{"formula": "Ge2HfN4", "sg": "Pm, No. 6", "xc": "PBEsol", "cell parameter a [Å]": 8.106, "b lattice parameter [Å]": 3.198, "unit-cell edge length c [Å]": 8.305, "ρ [g/cc]": 6.521, "average nearest-neighbor distance [Å]": 1.877, "cell angle beta (conventional cell) [°]": 116.1}
{"formula": "Hf3Ni2Ge3 (hafnium nickel germanide)", "sg": "Cmcm, No. 63", "xc": "PBE", "cell parameter a [Å]": 3.923, "b lattice parameter [Å]": 9.942, "unit-cell edge length c [Å]": 13.25}
{"formula": "Mo3Se2S4", "case": "sheet", "xc": "PBE", "cell parameter a [Å]": 5.587, "average nearest-neighbor distance [Å]": 2.440, "thickness d from the bottommost to the topmost atom [Å]": 3.450}
{"formula": "D022 TaAl3", "case": "-1% axial strain in the [001] direction", "xc": "PBE", "cell parameter a [Å]": 3.868, "unit-cell edge length c [Å]": 8.488, "ρ [g/cc]": 6.849, "average nearest-neighbor distance [Å]": 2.735, "minimum first-shell distance around Al [Å]": 2.735, "largest Al–ligand distance in the first coordination shell [Å]": 2.871, "measured": "unstrained TaAl3 (D0_22 type, I4/mmm): a = 5.433 Å (larger face-centred cell); unstrained TaAl3 (I4/mmm): density = 7.02 g/cm³ (298 K)"}
{"formula": "SnWS3Se", "sg": "P3m1", "xc": "rev-vdW-DF2", "cell parameter a [Å]": 3.502, "unit-cell edge length c [Å]": 11.97, "ρ [g/cc]": 6.241, "average nearest-neighbor distance [Å]": 2.523}
{"formula": "ZrNbN2 (zirconium niobium nitride)", "sg": "P4/mmm, No. 123", "xc": "PBE", "cell parameter a [Å]": 3.184, "unit-cell edge length c [Å]": 4.515, "ρ [g/cc]": 7.696, "average nearest-neighbor distance [Å]": 2.251, "minimum first-shell distance around Nb [Å]": 2.251, "largest Nb–ligand distance in the first coordination shell [Å]": 2.258}
{"formula": "CsCu3S2 (cesium copper sulfide)", "sg": "P-3m1, No. 164", "xc": "PBE", "cell parameter a [Å]": 5.414, "ρ [g/cc]": 3.755, "average nearest-neighbor distance [Å]": 2.421}
{"formula": "Ga4PAsSb2", "sg": "Pm", "xc": "PBE", "cell parameter a [Å]": 5.897, "b lattice parameter [Å]": 4.189, "unit-cell edge length c [Å]": 8.405, "ρ [g/cc]": 5.025, "average nearest-neighbor distance [Å]": 2.490, "cell angle beta (conventional cell) [°]": 90.04}
{"formula": "Ni2InBi", "sg": "P4mm", "case": "at 12 GPa", "xc": "PBEsol", "cell parameter a [Å]": 3.471, "unit-cell edge length c [Å]": 5.247, "ρ [g/cc]": 11.59, "average nearest-neighbor distance [Å]": 2.480, "minimum first-shell distance around Bi [Å]": 2.513, "largest Bi–ligand distance in the first coordination shell [Å]": 2.734}
{"formula": "quartz-type GeO2", "case": "1.5 GPa", "xc": "PBEsol", "cell parameter a [Å]": 4.905, "unit-cell edge length c [Å]": 5.656, "ρ [g/cc]": 4.423, "volumetric strain [%]": -3.857, "measured": "GeO2 (hexagonal, P3121) at ambient pressure: a = 4.982, c = 5.659 Å; GeO2 (α-quartz type, P3121) at ambient pressure: density = 4.228 g/cm³ (298 K)"}
{"formula": "Rb2CuFeF6 (rubidium copper iron fluoride)", "sg": "I4/mmm, No. 139", "xc": "PBE+U", "cell parameter a [Å]": 6.358, "unit-cell edge length c [Å]": 7.941}
{"formula": "MoPtSe4 (molybdenum platinum selenide)", "sg": "P-6m2, No. 187", "case": "1.5 GPa", "xc": "rev-vdW-DF2", "cell parameter a [Å]": 3.358, "unit-cell edge length c [Å]": 12.41, "ρ [g/cc]": 8.313, "average nearest-neighbor distance [Å]": 2.553, "mean bond length between the Pt site and its 6 nearest neighbours [Å]": 2.556}
{"formula": "Ho5Pr3CoCd3 intermetallic", "sg": "P63mc, No. 186", "xc": "PBE", "cell parameter a [Å]": 10.47, "unit-cell edge length c [Å]": 7.067}
{"formula": "ZrSnSSe3", "case": "sheet, uniaxial strain of +1.2% parallel to the shortest primitive vector", "xc": "PBE", "cell parameter a [Å]": 3.803, "b lattice parameter [Å]": 6.674, "average nearest-neighbor distance [Å]": 2.631, "thickness d from the bottommost to the topmost atom [Å]": 3.263, "minimum first-shell distance around Zr [Å]": 2.512, "largest Zr–ligand distance in the first coordination shell [Å]": 2.806}
{"formula": "VW2N3 (vanadium tungsten nitride)", "sg": "R32, No. 155", "case": "under biaxial strain of +2.4% in the (0001) plane", "xc": "LDA", "cell parameter a [Å]": 4.977, "unit-cell edge length c [Å]": 16.37, "ρ [g/cc]": 13.07, "average nearest-neighbor distance [Å]": 2.129, "minimum first-shell distance around V [Å]": 2.121, "largest V–ligand distance in the first coordination shell [Å]": 2.135}
{"formula": "Ca2CoCrO5 (calcium cobalt chromium oxide)", "sg": "Cc, No. 9", "xc": "PBE+U", "cell parameter a [Å]": 15.58, "b lattice parameter [Å]": 5.639, "unit-cell edge length c [Å]": 5.463, "cell angle beta (conventional cell) [°]": 110.5}
{"formula": "Ni3Cd3AlAs (nickel cadmium aluminum arsenide)", "sg": "Pmm2, No. 25", "case": "5 GPa", "xc": "PBEsol", "cell parameter a [Å]": 3.525, "b lattice parameter [Å]": 8.165, "unit-cell edge length c [Å]": 4.085, "ρ [g/cc]": 8.691, "average nearest-neighbor distance [Å]": 2.555, "minimum first-shell distance around Ni [Å]": 2.494}
{"formula": "LaBi3O8", "sg": "Cm", "case": "+1.5% biaxial strain in the (100) plane", "xc": "r2SCAN", "cell parameter a [Å]": 15.27, "b lattice parameter [Å]": 4.205, "unit-cell edge length c [Å]": 5.694, "ρ [g/cc]": 8.119, "average nearest-neighbor distance [Å]": 2.139, "minimum first-shell distance around La [Å]": 2.467}
{"formula": "Ga3AlO6", "sg": "R3", "xc": "PBEsol", "cell parameter a [Å]": 4.948, "unit-cell edge length c [Å]": 13.34, "ρ [g/cc]": 5.849, "average nearest-neighbor distance [Å]": 1.908}
{"formula": "MgSiO3", "sg": "Cm, No. 8", "xc": "r2SCAN", "cell parameter a [Å]": 12.78, "b lattice parameter [Å]": 2.789, "unit-cell edge length c [Å]": 5.833, "ρ [g/cc]": 3.287, "average nearest-neighbor distance [Å]": 1.734, "cell angle beta (conventional cell) [°]": 102.7, "measured": "MgSiO3 (enstatite, Pbca): density = 3.21 g/cm³ (theoretical density)"}
{"formula": "Ge6STe5", "sg": "P1, No. 1", "xc": "PBEsol", "cell parameter a [Å]": 4.193, "b lattice parameter [Å]": 7.136, "unit-cell edge length c [Å]": 10.81, "ρ [g/cc]": 6.102, "average nearest-neighbor distance [Å]": 2.709, "minimum first-shell distance around Ge [Å]": 2.503}
{"formula": "zinc blende Sn0.5Ge0.5", "xc": "PBE", "cell parameter a [Å]": 6.211, "ρ [g/cc]": 5.305, "average nearest-neighbor distance [Å]": 2.689, "minimum first-shell distance around Sn [Å]": 2.689, "largest Sn–ligand distance in the first coordination shell [Å]": 2.689}
{"formula": "NaAg3O2 (sodium silver oxide)", "sg": "R-3m, No. 166", "case": "7.5 GPa", "xc": "PBEsol", "cell parameter a [Å]": 6.153, "unit-cell edge length c [Å]": 8.830, "ρ [g/cc]": 6.513, "average nearest-neighbor distance [Å]": 2.000, "mean bond length between the Na site and its 2 nearest neighbours [Å]": 2.041}
{"formula": "ordered Bi2S0.5Se0.5Te2", "sg": "C2/m, No. 12", "xc": "PBE+D3(BJ)", "cell parameter a [Å]": 19.90, "b lattice parameter [Å]": 4.272, "unit-cell edge length c [Å]": 7.396, "ρ [g/cc]": 7.757, "average nearest-neighbor distance [Å]": 3.031, "cell angle beta (conventional cell) [°]": 97.14}
{"formula": "ScInGa2O6 (scandium indium gallium oxide)", "sg": "R3, No. 146", "xc": "PBEsol", "cell parameter a [Å]": 5.221, "unit-cell edge length c [Å]": 13.79, "ρ [g/cc]": 6.051, "average nearest-neighbor distance [Å]": 1.970, "minimum first-shell distance around O [Å]": 1.939, "largest O–ligand distance in the first coordination shell [Å]": 2.249}
{"formula": "VNbS4 (vanadium niobium sulfide)", "case": "sheet, uniaxial strain of +1% parallel to the shortest primitive vector", "xc": "PBE", "cell parameter a [Å]": 3.315, "b lattice parameter [Å]": 5.646, "average nearest-neighbor distance [Å]": 2.412, "thickness d from the bottommost to the topmost atom [Å]": 3.095, "minimum first-shell distance around S [Å]": 2.400, "largest S–ligand distance in the first coordination shell [Å]": 2.471}
{"formula": "ordered Hf0.25Zr0.25Ti0.5O2", "sg": "C222, No. 21", "xc": "PBEsol", "cell parameter a [Å]": 5.480, "b lattice parameter [Å]": 10.08, "unit-cell edge length c [Å]": 5.480, "ρ [g/cc]": 5.412, "average nearest-neighbor distance [Å]": 1.975}
{"formula": "FeTaSe4 (iron tantalum selenide)", "sg": "P-6m2, No. 187", "case": "nonmagnetic calculation", "xc": "rVV10", "cell parameter a [Å]": 3.434, "unit-cell edge length c [Å]": 12.37, "ρ [g/cc]": 7.263, "average nearest-neighbor distance [Å]": 2.530}
{"formula": "BN", "sg": "P-6m2, No. 187", "xc": "rev-vdW-DF2", "cell parameter a [Å]": 2.512, "unit-cell edge length c [Å]": 6.514, "ρ [g/cc]": 2.315, "average nearest-neighbor distance [Å]": 1.450, "measured": "a = 2.504, c = 6.661 Å (α, hexagonal); BN (phase not stated): density = 2.27 g/cm³ (ceramic)"}
{"formula": "β-NiAs2", "case": "under biaxial strain of +0.8% in the (001) plane", "xc": "r2SCAN", "cell parameter a [Å]": 4.786, "b lattice parameter [Å]": 5.815, "unit-cell edge length c [Å]": 3.531, "ρ [g/cc]": 7.046, "average nearest-neighbor distance [Å]": 2.361, "minimum first-shell distance around As [Å]": 2.361, "measured": "NiAs2 (Pnnm): a = 4.758, b = 5.795, c = 3.545 Å (powder, on the paper's own axes); unstrained NiAs2 (rammelsbergite, Pnnm): density = 7.1 g/cm³ (specific gravity of natural mineral, ±0.1)"}
{"formula": "YInN2 (yttrium indium nitride)", "sg": "P21/m, No. 11", "xc": "r2SCAN", "cell parameter a [Å]": 6.707, "b lattice parameter [Å]": 4.827, "unit-cell edge length c [Å]": 7.555, "ρ [g/cc]": 7.012, "average nearest-neighbor distance [Å]": 2.337, "cell angle beta (conventional cell) [°]": 116.2}
{"formula": "ordered Ba0.5Sr0.5RuO3", "sg": "Imm2, No. 44", "case": "+1.5% axial strain in the [010] direction", "xc": "PBEsol", "cell parameter a [Å]": 5.548, "b lattice parameter [Å]": 7.993, "unit-cell edge length c [Å]": 5.586, "ρ [g/cc]": 7.013, "average nearest-neighbor distance [Å]": 2.101, "minimum first-shell distance around O [Å]": 1.975}